{"formula": "monoclinic NiWO4", "case": "(001) facet, film 9.8 angstroms in thickness", "xc": "hybrid DFT (HSE06)", "electron affinity χ [eV]": 4.6}
{"formula": "K2ReICl5", "sg": "No. 107", "xc": "hybrid DFT (HSE06)", "calculated band gap [eV]": 2.7}
{"formula": "SrCu2Ga", "sg": "No. 166", "xc": "DFT (r2SCAN)", "unit-cell parameter a [angstrom]": 4.247, "lattice parameter c [angstrom]": 15.95, "expt.": "a = 4.271, c = 15.925 Å (diffraction)"}
{"formula": "BiCu", "sg": "No. 194", "case": "(11-20) facet, film 6.6 angstroms in thickness", "xc": "DFT (PBE)", "average nearest-neighbor distance ⟨dNN⟩ [angstrom]": 2.692, "film thickness (nucleus to nucleus) [angstrom]": 4.412, "minimum atomic pair distance r_min [angstrom]": 2.595}